PdAg$_{7}$ (Fm$\bar{3}$m) was studied in MS-PBEl, where its formation enthalpy equals -0.03 eV/atom.
CsBrF6 (R-3m) was studied in PBEsol (remark: without LO-TO splitting), where its highest-frequency Γ mode without LO–TO splitting equals 553 1/cm. Experimentally, CsBrF6 (R-3) has a highest zone-centre phonon of 562 cm⁻¹ (powder, Raman).
Within r²SCAN, Fr$_{2}$NbOF$_{5}$ (I4mm) (-1.5% uniaxial strain along [100]) is found to have a strain energy of 0.214 meV per atom and a stress along the uniaxial loading direction (positive for tension) of -0.203 GPa.
Within LDA, CaF2-type CoSi$_{2}$ (+1% biaxial strain in the (111) plane) is found to have a (ρλ)_ab of 9.298 10⁻¹⁶ Ω m², a c-axis resistivity–mean free path product of 9.148 10⁻¹⁶ Ω m², a strain energy of 2.910 meV per atom and an avg. in-plane stress (+ = tension) of 3.708 GPa.